With DFT (LDA), we obtain for BaGaH5 (F-43m) a volume of 11.1 Å³/atom.

With r2SCAN+rVV10, we obtain for MoP (Cmcm) a volume of 13.9 Å³/atom. Experimentally, MoP (P-6m2) has a volume of 14.35 Å³/atom (diffraction).

Calculations on MgBe<sub>2</sub>As<sub>2</sub> (P-3m1) with DFT (r2SCAN) yield a volume of 15.9 Å³/atom.

With r2SCAN+SOC, we obtain for Sc2Si (Cmcm) a volume of 20.5 Å³/atom.

With DFT (r2SCAN), we obtain for Zr<sub>4</sub>C<sub>3</sub>N (P4/mmm) a volume of 12.8 Å³/atom.

Calculations on Bi<sub>3</sub>SbS<sub>4</sub>Br<sub>4</sub> (P1) (+2.4% biaxial strain in the (100) plane) with SevenNet-0+D3(BJ) (machine-learned potential) yield a volume of 27.5 Å³/atom.

With DFT (r2SCAN), we obtain for BaCa<sub>2</sub>Al (P4/mmm) a volume of 38.4 Å³/atom.

Calculations on rock-salt AgCl (Fm-3m) (-0.8% uniaxial strain along [111]) with GFN1-xTB (tight binding) yield a volume of 21.7 Å³/atom. When unstrained AgCl (Fm-3m) is measured, the volume is 21.33 Å³/atom (diffraction).

Calculations on C54 TiGe<sub>2</sub> with DFT (PBEsol) yield a volume of 15.5 Å³/atom. Experimentally, it has a volume of 15.97 Å³/atom (diffraction).

Calculations on CdCN2 (R-3m) (+1.5% uniaxial strain along [11-20]) with BLYP yield a volume of 14.4 Å³/atom. In experiments on unstrained CdCN2 (R-3m), the volume is 13.10 Å³/atom (diffraction).

Calculations on LiNaMoSe<sub>4</sub> (I-4) with r2SCAN+rVV10 yield a volume of 30.2 Å³/atom.

With DFT (PBEsol), we obtain for TaRhPt (P6<sub>3</sub>/mmc) a volume of 15.5 Å³/atom.

Calculations on Co4AsP3SeS3 (R3) with DFT (PBEsol) yield a volume of 13.4 Å³/atom.

With DFT (r2SCAN), we obtain for In<sub>2</sub>Ga<sub>2</sub>AlP<sub>5</sub> (I-4m2) a volume of 22.4 Å³/atom.

Calculations on PbSi<sub>3</sub>CGe<sub>3</sub> (R3m) with DFT (PBEsol) yield a volume of 20.5 Å³/atom.

With TM, we obtain for PdCd<sub>2</sub>Au (Fmmm) a volume of 17.4 Å³/atom.

With DFT (r2SCAN), we obtain for ZnScTlSSe<sub>3</sub> (P1) a volume of 27.4 Å³/atom.

With DFT (r2SCAN), we obtain for ScPd2Cu (P4/mmm) a volume of 15.0 Å³/atom.

With DFT (PBEsol), we obtain for W<sub>2</sub>IrRh (Pmm2) a volume of 14.6 Å³/atom.

With hybrid DFT (HSE06), we obtain for YPd<sub>7</sub> (Fm-3m) a volume of 16.0 Å³/atom.

Calculations on GaSbTeO<sub>6</sub> (P312) with DFT (r2SCAN) yield a volume of 15.3 Å³/atom.

With PET-OMat-S (machine-learned potential), we obtain for LiMoCl<sub>6</sub> (R-3) a volume of 24.4 Å³/atom.

With PBEsol+D3(BJ), we obtain for Li<sub>6</sub>PN (P-3m1) (2 + 2 superlattice) a volume of 11.1 Å³/atom.

Calculations on Zr3SeTe5 (P3m1) (-1.6% biaxial strain in the (0001) plane) with r2SCAN+D3(BJ) yield a volume of 29.2 Å³/atom.